Computed values

tetragonal Al2NiRu (P4/mmm), (100) plane strained biaxially by +3% | LDA | D(E) averaged from about 0.2 eV below to about 0.2 eV above E_F 0.280 states/eV per atom | average band velocity magnitude at E_F 5.459 10⁵ m/s
tetragonal Co2Ga2Ir2MnZn (P4mm) | HISS | total magnetic moment per atom 1.0 μ_B/atom
CsGeSbCl6 (P312), on the lattice of CsGeSbBr6 | PBEsol | calculated smallest valence-to-conduction band gap at the same k-point 2.732 eV
Cu3AsS4 (I-42m) | HSE06 | calculated VBM–CBM gap 0.8 eV [experiment: band gap = 1.2 eV]